formula & symmetry & case & method & remark & result & measured \\
\hline
orthorhombic CrCa2O4Cl & Pbcm, No. 57 & double counting: following, kelvin: 600 & PBEsol+DMFT at 600 K, paramagnetic & - & gap of the paramagnet by DMFT 0.0 eV; mass enhancement by DMFT 2.5; electronic heat capacity coefficient γ by DMFT, per formula unit 86.1 mJ/(mol K²); paramagnet's largest lasting local moment along one axis by DMFT 1.0 μB; largest instantaneous local moment along one axis by DMFT 1.81 μB & - \\
tetragonal strontium tungstate & I41/amd, No. 141 & - & HSE06 & - & volume 17.1 Å³/atom & - \\
tetragonal VAuO4 & P42/m, No. 84 & - & PBE & - & density 4.58 g/cm³; energy above competing phases 11 meV/atom; cohesive energy 4.86 eV/atom & - \\
ZrTa4C5 & I4/m & - & PBE & - & volume 11.5 Å³/atom & - \\
hexagonal TcMnBa2O6 & P63/mmc, No. 194 & - & r2SCAN+U & - & density 6.73 g/cm³; energy above competing phases 3 meV/atom & - \\
monoclinic ordered CuTe0.5S1.5 & Cm, No. 8 & compare: mixture & PBEsol against the same mixture & - & energy in PBEsol above the mixture of its competing phases 55 meV per atom & - \\
trigonal Fe3KSiO7 & P3, No. 143 & - & r2SCAN & - & volume 12.5 Å³/atom & - \\
hexagonal KAs4O6N3 & P6/mmm, No. 191 & - & r2SCAN+rVV10 & - & volume 15.6 Å³/atom & - \\
beta-manganese(II) sulfide & F-43m, No. 216 & element: Mn & PBEsol+U+V & - & mean U by linear response 6.08 eV; mean V to the ligands by linear response 0.39 eV; d share of the valence-band top by PBEsol+U+V 19 % & - \\
cubic TlEu3C & Pm-3m, No. 221 & - & r2SCAN & - & largest atomic moment 6.60 μB; magnetisation 0.00 T; size of the spin polarisation at Fermi level 0.0 %; lead of parallel spins over the best other order -3 meV per magnetic atom & - \\
tetragonal GaInHgTe4 & I-4, No. 82 & - & r2SCAN+rVV10 & - & formation energy -0.37 eV/atom & - \\
monoclinic Zr2FeNaF11 & C2/m, No. 12 & - & r2SCAN & - & magnetic moment 0.00 μB/atom & - \\
dolomite-type SrMgC2O6 & - & - & r2SCAN & - & density 3.36 g/cm³; energy above competing phases 10 meV/atom; cohesive energy 5.91 eV/atom & - \\
rhombohedral KLuSe2O8 & R-3, No. 148 & - & r2SCAN & - & volume 15.4 Å³/atom & - \\
tetragonal NiBa8 & I-4m2, No. 119 & - & r2SCAN & - & magnetic moment 0.05 μB/atom & - \\
V4MnRu4Sn & R-3m & - & r2SCAN & - & bulk modulus 168 GPa & - \\
Mg5Hg3 & P63/mcm & - & r2SCAN & - & volume 21.5 Å³/atom & volume 21.90 Å³/atom (diffraction) \\
tetragonal ZnNaP & P4/nmm, No. 129 & - & DD-r2SCANH with spin-orbit coupling & - & excess of the least direct gap over the band gap by DD-r2SCANH 0.00 eV & - \\
monoclinic Mn2CuNaO6 & Cm, No. 8 & - & r2SCAN+rVV10 & the magnetic order is undecided & magnetic moment 0.40 μB/atom & - \\
monoclinic ordered Ga0.6Al0.4Sb0.2As0.8 & C2, No. 5 & - & r2SCAN & - & magnetic moment 0.00 μB/atom & - \\
monoclinic Fe2NaRb2S4 & C2/m, No. 12 & - & r2SCAN & - & formation energy -1.08 eV/atom & - \\
orthorhombic TiYS3 & Cmcm, No. 63 & double counting: fixed, kelvin: 600 & PBEsol+DMFT at 600 K with a fixed double counting, paramagnetic & - & paramagnet's largest lasting local moment along one axis by DMFT 0.6 μB; largest instantaneous local moment along one axis by DMFT 1.54 μB & - \\
orthorhombic Zn3CaSrBa & Amm2, No. 38 & - & r2SCAN & - & volume 32.1 Å³/atom & - \\
NaIrO3 & Cmcm & - & r2SCAN+rVV10 & - & density 7.97 g/cm³; energy above competing phases -11 meV/atom; cohesive energy 4.67 eV/atom; states at Fermi level 0.46 per eV per atom & - \\
paramelaconite (Cu4O3) & - & - & r2SCAN+rVV10 & - & density 6.13 g/cm³; energy above competing phases 26 meV/atom; cohesive energy 4.24 eV/atom & density 6.04 g/cm³ (paramelaconite, tetragonal) \\
orthorhombic PtMnF8 & Imm2, No. 44 & - & PBE & - & calculated least direct gap 1.22 eV & - \\
rhombohedral TcNiO3 & R-3, No. 148 & - & r2SCAN+rVV10 & - & density 6.66 g/cm³; cohesive energy 5.51 eV/atom & - \\
RaSrAt4 & Pm & - & the RPA on the volume (on PBEsol's orbitals) & - & volume by the RPA 49.37 Å³ per atom & - \\
orthorhombic ZnCs2Cl2F2 & Pnma, No. 62 & - & r2SCAN+rVV10 & - & volume 27.0 Å³/atom & - \\
triclinic CrRbI3 & P-1, No. 2 & - & r2SCAN+rVV10 & - & largest atomic moment 3.68 μB; magnetisation 0.00 T; lead of parallel spins over the best other order -5.2 meV per magnetic atom & - \\
trigonal Fe2Cs8O3Te4 & P-3m1, No. 164 & - & r2SCAN+rVV10 & - & largest atomic moment 3.42 μB; magnetisation 0.00 T; lead of parallel spins over the best other order -397 meV per magnetic atom & - \\
orthorhombic PtMgSc & Pnma, No. 62 & - & r2SCAN & - & density 7.72 g/cm³; energy above competing phases -38 meV/atom; cohesive energy 4.76 eV/atom; states at Fermi level 0.48 per eV per atom & - \\